trigonal MgTaNbO₆ (space group No. 143) was studied in DFT-PBE, where its D_calc equals 6.05 g/cm^3, its energy relative to competing phases equals 74 meV/atom and its cohesive energy E_c equals 6.65 eV/atom. orthorhombic NaLaTc₂O₆ (space group No. 26) was studied in DFT-r2SCAN, where its D_calc equals 6.27 g/cm^3, its energy relative to competing phases equals -34 meV/atom and its cohesive energy E_c equals 5.76 eV/atom. Within a fit to the RPA's screening (on r2SCAN's bands), cubic Rb₂RaMgBr₆ (space group No. 225) is found to have an inverse screening length of 1.15 Å⁻¹. Sr5La2V2O11 (space group I4/mmm) was studied in r2SCAN+U, where its net magnetization equals 0.00 μB per atom. orthorhombic cobalt fluoride hydroxide (Co(OH)F) (space group No. 62) was studied in DFT-r2SCAN, where its D_calc equals 4.22 g/cm^3 and its cohesive energy E_c equals 4.22 eV/atom. rhombohedral LiMoO₂ (space group No. 166) (transition: Néel) was studied in r2SCAN linear response, where its Curie-Weiss temperature from linear response equals -2173 K. Within r2SCAN+rVV10, monoclinic Cu₃O₄ (space group No. 14) is found to have a largest local moment of 0.22 μ_B, a volume magnetization μ_0M of 0.13 T, an absolute DOS spin polarization at E_F of 56 % and a FM stabilisation energy against the most favourable competing order of 9.9 meV per magnetic atom. Within DFT-r2SCAN, LaRh3Ge2 (space group P6/mmm) is found to have a D_calc of 9.33 g/cm^3, an energy relative to competing phases of -21 meV/atom and a D(E_F) of 0.25 per eV per atom. Measurements on Ba2B5O9Cl (Pnn2) find an optical gap of 6.56 eV (powder, 300 K, UV-vis-NIR diffuse reflectance). Within DFT-r2SCAN, Ba2B5O9Cl (space group Cc) is found to have a theoretical smallest direct gap of 5.56 eV. Ag2Pb3Se4 (space group R-3m) was studied in DFT-HSE06, where its theoretical energy band gap equals 0.94 eV. Within DFT-r2SCAN, tetragonal Ba₃La₂Cu₄O₁₁ (space group No. 107) is found to have a largest local moment of 0.52 μ_B, a volume magnetization μ_0M of 0.00 T, an absolute DOS spin polarization at E_F of 0.0 % and a FM stabilisation energy against the most favourable competing order of -13 meV per magnetic atom. monoclinic ordered BSe₀.₅S₀.₅ (space group No. 10) was studied in r2SCAN+rVV10, where its V/N equals 15.0 Å^3/atom. tetragonal CsBa₂Fe₂F₁₁ (space group No. 139) was studied in r2SCAN+U, where its heat of formation equals -3.33 eV/atom. cubic KInBr₂ (space group No. 225) was studied in r2SCAN+rVV10, where its heat of formation equals -1.31 eV/atom. As measured, Na3AlP2 (orthorhombic, Ibam) has a density of 1.94 g/cm³ (calculated from X-ray cell). tetragonal Na₃AlP₂ (space group No. 122) was studied in DFT-r2SCAN, where its D_calc equals 2.09 g/cm^3 and its cohesive energy E_c equals 2.82 eV/atom. tetragonal NaMoSi₂O₆ (space group No. 87) was studied in DFT-r2SCAN, where its theoretical smallest direct gap equals 2.34 eV. Within r2SCAN+rVV10, tetragonal K₂MoBr₅ (space group No. 123) is found to have a theoretical smallest direct gap of 1.35 eV. orthorhombic HgBeF₄ (space group No. 70) was studied in r2SCAN+rVV10, where its net magnetization equals 0.00 μB per atom. Ba2BiNbN2 (space group P21/m) was studied in DFT-HSE06, where its theoretical smallest direct gap equals 1.61 eV. Within DFT-PBE, cubic YTaOs₄ (space group No. 216) is found to have a shear elastic modulus of 80 GPa and an elastic modulus (E) of 216 GPa. Within DFT-r2SCAN, orthorhombic BaAg₂PbS₄ (space group No. 23) is found to have a D_calc of 5.49 g/cm^3, an energy relative to competing phases of 65 meV/atom and a cohesive energy E_c of 3.57 eV/atom. Within DFT-r2SCAN, rhombohedral La₄Pt₂Cd₂As₅ (space group No. 166) is found to have a net magnetization of 0.00 μB per atom. monoclinic K₂Na₃AuO₄ (space group No. 12) was studied in r2SCAN+rVV10, where its net magnetization equals 0.00 μB per atom. Within r2SCAN+U, tetragonal CrWO₄ (space group No. 109) is found to have a largest local moment of 2.47 μ_B, a volume magnetization μ_0M of 0.73 T and a FM stabilisation energy against the most favourable competing order of 15.3 meV per magnetic atom. OsGa2Al (space group P42/mnm) was studied in DFT-PBE, where its V/N equals 18.2 Å^3/atom. Within DFT-HSE06, rhombohedral cesium hexafluorovanadate(V) (CsVF₆) (space group No. 148) is found to have a theoretical smallest direct gap of 5.22 eV. cubic Co₂TaSi (space group No. 225) was studied in DFT-r2SCAN, where its net magnetization equals 0.73 μB per atom. Within DFT-r2SCAN, trigonal Sc₂Pt₅In₄ (space group No. 156) is found to have a heat of formation of -0.89 eV/atom. cubic dicalcium nitride hydride (Ca₂NH) (space group No. 227) was studied in DFT-PBE, where its net magnetization equals 0.00 μB per atom. Within r2SCAN+D4, triclinic Ge₂HS₄Cl (space group No. 1) is found to have a theoretical smallest direct bandgap minus fundamental bandgap of an isolated layer of 0.00 eV, an ionisation energy of a free-standing layer of 6.84 eV, a work function difference ΔΦ between the two faces of a free-standing layer of 0.33 eV, a theoretical band gap shift of the free-standing single layer relative to the bulk of 0.27 eV and a net magnetic moment per unit area of a freestanding monolayer of 0 μB per nm². Within DFT-r2SCAN, tetragonal LuTiBi (space group No. 139) is found to have a V/N of 24.2 Å^3/atom. Within PBE0, tetragonal HeSiO₂ (space group No. 115) is found to have a V/N of 15.8 Å^3/atom.